Computed values

- L12 TiCo₃: DFT-r2SCAN mean atomic volume 11.5 Å³ per atom [lab value: volume = 11.38 Å³/atom (diffraction)]